## Cd2ZnPt6Rh3 [C2/m, #12]
DFT-PBEsol results
incompressibility: 234 GPa

## In4TeSeS2 [Cm]
HSE06+D3(BJ) results
volume per atom: 28.6 Å³ per atom

## Al2LaCaSi2 [P-3m1, #164]
DFT (r2SCAN) results
volume per atom: 22.7 Å³ per atom

## Al2Te3 [I4_1md, #109]
DFT-PBEsol results
softest optical mode frequency at q = 0 (negative if unstable): 29.99 cm-1

## SnBe2GeAs4 [I-4, #82], +1% (001) biaxial strain
GLLB-SC results
computed band gap E_g: 1.20 eV

## TiBaAs2S8 [P-3, #147]
DFT-PBEsol results
directionally averaged hole effective mass (harmonic mean): 0.763 m_0

## Al6Ga2Mn [P-62m, #189]
PBEsol+SOC results
computed band gap E_g: 0.00 eV

## BaLi2Te2 [I4/mmm]
hybrid DFT (HSE06) results
computed band gap E_g: 2.05 eV

## PbLiF3 [R3m, #160]
DFT-PBEsol results
single-crystal elastic constant C44: 0.31 GPa

## BaZn2GaSi [I4mm]
PBEsol+D3(BJ)+U results
computed band gap E_g: 0.00 eV

## Al4P3Sb [R3m]
optB88-vdW results
volume per atom: 22.9 Å³ per atom

## EuMg2As2 [P-3m1, #164]
DFT-PBEsol results
volume per atom: 23.4 Å³ per atom

## Al2GaPAs2 [Immm, #71]
hybrid DFT (HSE06) results
incompressibility: 95 GPa

## AlGaCaSe4 [Cmcm, #63]
DFT-PBEsol results
remark: doubtful
total (electronic + ionic) dielectric constant: 11.4

## Si3N2O3 [Cmcm, #63]
DFT-PBEsol results
remark: without LO-TO splitting
highest Γ-point phonon frequency: 988 cm-1

## pyrochlore Sc2Si2O7, -2% (111) biaxial strain
MACE-MPA-0 (machine-learned potential) results
strain energy: 9.917 meV per atom
mean in-plane stress (negative in compression): -8.684 GPa

## BaAl2PtAu [I4mm]
rMS-RPBEl results
density of states N(E) averaged over approximately E_F ± 0.2 eV: 0.570 states/eV per atom

## SnHg3S2Te2 [P3m1, #156], P = 6 GPa
DFT (r2SCAN) results
cell parameter a: 4.153 angstrom
cell length c: 15.31 angstrom
density ρ: 7.553 g cm⁻³
average nearest-neighbor distance: 2.603 angstrom
average of the 4 shortest interatomic distances from the Hg site: 2.601 angstrom

## Hf2ZrTi3N6 [C2/m]
DFT-PBEsol results
remark: doubtful: it relaxed to a cell whose proportions differ from the given one's by over 8%
polycrystalline longitudinal elastic wave velocity v_l: 7.564 km s⁻¹
v_t (polycrystal): 4.422 km s⁻¹
θ_D from the mean sound velocity: 667.7 K

## MgCdHg4Te6 [P3m1]
DFT-PBEsol results
ΔE_f: -0.29 eV/atom

## ZnAg2GeTe4 [I-4, #82]
hybrid DFT (HSE06) results
CBM effective mass: 0.09 m_0

## Pt2CoSi6 [P-3m1, #164]
TM results
ΔE_f: -0.49 eV/atom

## LiNaKSb [R3m, #160]
DFT (r2SCAN) results
remark: doubtful
directionally averaged hole effective mass (harmonic mean): 0.541 m_0

## SnAgSb [F-43m, #216], uniaxial [001] strain of +1.5%
DFT (LDA) results
volume per atom: 25.1 Å³ per atom

## RhLiF4 [Cmmm, #65], +2.4% strain along [010], no Poisson relaxation
hybrid DFT (HSE06) results
remark: without LO-TO splitting
highest Γ-point phonon frequency: 578 cm-1

## NiMg3O4 [Pm-3m, #221], uniaxial [110] strain of -3%
PBEsol+DMFT results
largest local d moment surviving at long times in the paramagnet: 1.869 Bohr magnetons
max. d-shell μ_inst: 1.903 Bohr magnetons

## MgSrBaAs2 [Cm, #8]
DFT-PBEsol results
directionally averaged hole effective mass (harmonic mean): 0.371 m_0
highest Γ-point phonon frequency of the simulation cell: 270.8 cm-1
alloy formation enthalpy from the Cmc21 parent compounds Ba2MgAs2 and Sr2MgAs2: 7.415 meV per atom

## CaSr2SSe2 [C2/c, #15]
DFT-PBEsol results
total (electronic + ionic) dielectric constant: 12.2

## V2Mn3Al [P4/mmm]
r²SCAN+rVV10 results
remark: doubtful
volume per atom: 13.6 Å³ per atom

## Pt2Si [Fm-3m, #225]
LAK results
volume per atom: 15.8 Å³ per atom
experiment: Pt2Si (I4/mmm): volume 15.49 Å³/atom (diffraction)

## NbSe2 [P6_3/mmc, #194]
rVV10 results
remark: without LO-TO splitting
highest Γ-point phonon frequency: 291 cm-1

## FeLiF6 [R-3, #148], [0001], [11-20] shear strain component = +3.6%
PBEsol0 results
computed band gap E_g: 4.86 eV